Computed values

Calculations on Ca2V2O7 (space group Ima2) with r2SCAN yield a ΔHf of -2.89 eV/atom. Experimentally, Ca2V2O7 (P-1) has a formation enthalpy of -3083 kJ/mol (298 K, Kubaschewski's thermochemical tables).

Calculations on monoclinic Si₈BC₆N (space group Pm) (no spin) with r2SCAN yield a ΔHf of -0.30 eV/atom.

With r2SCAN, we obtain for tetragonal TiIn₃ (space group I4/mmm) a ΔHf of -0.13 eV/atom.

With r2SCAN+rVV10, we obtain for cubic Na₂PdSn (space group F4̄3m) a ΔHf of -0.25 eV/atom.